{"formula": "MgHg2Se3", "sg": "Imm2", "xc": "r2SCAN+rVV10", "calculated energy gap [eV]": 0.47}
{"formula": "GaS6Y3", "sg": "Cmc21", "xc": "r2SCAN+rVV10", "calculated energy gap [eV]": 2.46, "experiment": "band gap = 2.88 eV (powder, optical absorption edge)"}
{"formula": "Ag2CuSbSe4", "sg": "I-4", "xc": "r2SCAN+rVV10", "calculated energy gap [eV]": 0.00}
{"formula": "GeNbTe6", "sg": "C2/m", "xc": "r2SCAN+rVV10", "calculated energy gap [eV]": 0.00}
{"formula": "O6PtSr4", "sg": "R-3c", "xc": "r2SCAN+rVV10", "calculated energy gap [eV]": 2.66}
{"formula": "Hf11Ga10", "sg": "I4/mmm", "xc": "r²SCAN", "calculated energy gap [eV]": 0.00}
{"formula": "O9Sc2V4", "sg": "P-3c1", "xc": "r²SCAN", "calculated energy gap [eV]": 0.50}
{"formula": "F6In2Zr", "sg": "P-3m1", "xc": "HSE06+D3", "calculated energy gap [eV]": 1.79}
{"formula": "HgSSeZn", "sg": "R3m", "xc": "HSE06", "calculated energy gap [eV]": 1.19}
{"formula": "perovskite CaHfO3", "xc": "DD-RSH-CAM with spin-orbit coupling", "calculated energy gap [eV]": 7.55}
{"formula": "Li2O6SnTe", "sg": "Pnn2", "xc": "HSE06", "calculated energy gap [eV]": 4.28, "experiment": "band gap = 4.0 eV"}
{"formula": "Cd3MgS4", "sg": "Pmn21", "xc": "HSE06", "calculated energy gap [eV]": 2.74}
{"formula": "N3Sc2Y", "sg": "Immm", "xc": "r²SCAN", "calculated energy gap [eV]": 0.40}
{"formula": "Ba2In2O5", "sg": "Ima2", "xc": "DD-r2SCANH with spin-orbit coupling", "calculated energy gap [eV]": 3.10, "experiment": "optical gap = 2.94 eV (at an unstated temperature, by diffuse reflectance spectroscopy, on a polycrystal)"}
{"formula": "Hf2O7Zn3", "sg": "Cmc21", "xc": "an optimally tuned hybrid with spin-orbit coupling", "calculated energy gap [eV]": 5.04}
{"formula": "monoclinic As2Co", "xc": "HSE06", "calculated energy gap [eV]": 0.28, "experiment": "band gap = 0.35 eV (thermal gap, approximate)"}